DFT results

cubic perovskite AlLaO3, uniaxially strained by -2% along [110] / GGA-PBE / ρ: 6.481 g/cc / average nearest-neighbor distance: 2.046 Å / minimum first-shell distance around La: 2.642 Å / distance from La to its farthest first-shell neighbor: 2.701 Å / average strain perpendicular to the loading direction: 0.452 %; vs expt.: unstrained AlLaO3 (pseudocubic perovskite, R-3c): density = 6.51 g/cm³ (single crystal, 298 K)
GeO4Sn in P-42_1m / GGA-PBE / ρ: 6.349 g/cc / average nearest-neighbor distance: 1.945 Å
Ga2SeS in Pmn21 / GGA-PBE / ρ: 4.087 g/cc / average nearest-neighbor distance: 2.417 Å / unit-cell parameter a: 3.793 Å / cell length b: 9.279 Å / c lattice constant: 5.784 Å / average of the 4 shortest interatomic distances from the Ga site: 2.438 Å
AsGa3PSb in P3m1 / GGA-PBEsol / ρ: 5.099 g/cc / average nearest-neighbor distance: 2.435 Å / unit-cell parameter a: 4.059 Å / c lattice constant: 9.968 Å / average of the 4 shortest interatomic distances from the Ga site: 2.490 Å
rutile HfO2 in P4_2/mnm / GGA-PBEsol / ρ: 9.286 g/cc / c lattice constant: 3.215 Å; vs expt.: HfO2 (phase not stated): density = 10.2 g/cm³
Pt2Si3Zr in Pmc2_1 / r2SCAN meta-GGA / ρ: 9.605 g/cc / average nearest-neighbor distance: 2.448 Å / unit-cell parameter a: 3.657 Å / cell length b: 9.717 Å / c lattice constant: 5.504 Å / average of the 10 shortest interatomic distances from the Zr site: 2.872 Å
InO6PPb2 in Pmm2 / rev-vdW-DF2 / ρ: 7.946 g/cc / average nearest-neighbor distance: 1.919 Å / unit-cell parameter a: 3.842 Å / cell length b: 7.131 Å / c lattice constant: 5.005 Å / average of the 5 shortest interatomic distances from the P site: 1.719 Å
delafossite CuO2Sc in R-3m / GGA-PBE / ρ: 4.480 g/cc / average nearest-neighbor distance: 1.912 Å / unit-cell parameter a: 3.244 Å / c lattice constant: 17.14 Å / average of the 6 shortest interatomic distances from the Sc site: 2.132 Å; vs expt.: a = 3.216, c = 17.089 Å (diffraction)
D022 Al3Ti / GGA-PBEsol / ρ: 3.434 g/cc / average nearest-neighbor distance: 2.700 Å / unit-cell parameter a: 3.818 Å / c lattice constant: 8.547 Å / average of the 12 shortest interatomic distances from the Ti site: 2.810 Å; vs expt.: density = 3.4 g/cm³, a = 3.854, c = 8.584 Å (DO22, powder diffraction)
MgF2 in Imma, started as C2/m / GGA-PBE / ρ: 1.852 g/cc / average nearest-neighbor distance: 1.923 Å / unit-cell parameter a: 3.905 Å / cell length b: 6.388 Å / c lattice constant: 8.958 Å / shortest Mg nearest-neighbor distance: 1.882 Å; vs expt.: MgF2 (tetragonal, P42/mnm): density = 3.13 g/cm³
S5SeZr3 in P3m1 / PBE+D3(BJ) / ρ: 4.259 g/cc / average nearest-neighbor distance: 2.571 Å / unit-cell parameter a: 3.652 Å / average of the 6 shortest interatomic distances from the Zr site: 2.578 Å
BrCl3Zn2 in P-6m2 / GGA-PBEsol / ρ: 3.595 g/cc / average nearest-neighbor distance: 2.383 Å / unit-cell parameter a: 4.199 Å / c lattice constant: 9.589 Å / average of the 5 shortest interatomic distances from the Zn site: 2.414 Å
HfO6Sr2Ti in P4/mmm / GGA-PBEsol / ρ: 6.437 g/cc / average nearest-neighbor distance: 2.130 Å / unit-cell parameter a: 4.015 Å / c lattice constant: 7.962 Å / average of the 6 shortest interatomic distances from the Hf site: 2.028 Å
CdLi2Si in P-6m2 / r2SCAN meta-GGA / ρ: 3.520 g/cc / average nearest-neighbor distance: 2.460 Å / unit-cell parameter a: 4.202 Å / c lattice constant: 4.763 Å / average of the 6 shortest interatomic distances from the Si site: 2.667 Å
hcp Al in P63/mmc / GGA-PBE / ρ: 2.694 g/cc / average nearest-neighbor distance: 2.857 Å / unit-cell parameter a: 2.857 Å / c lattice constant: 4.707 Å / average of the 12 shortest interatomic distances from the Al site: 2.865 Å; vs expt.: Al (Fm-3m): density = 2.7 g/cm³ (cast)
tetragonal BaO3Ti / GGA-PBEsol / ρ: 6.102 g/cc / average nearest-neighbor distance: 2.083 Å / unit-cell parameter a: 3.957 Å / c lattice constant: 4.053 Å / average of the 8 shortest interatomic distances from the Ba site: 2.789 Å; vs expt.: density = 6.02 g/cm³ (tetragonal, calculated from crystal structure), a = 3.99, c = 4.03 Å (tetragonal perovskite)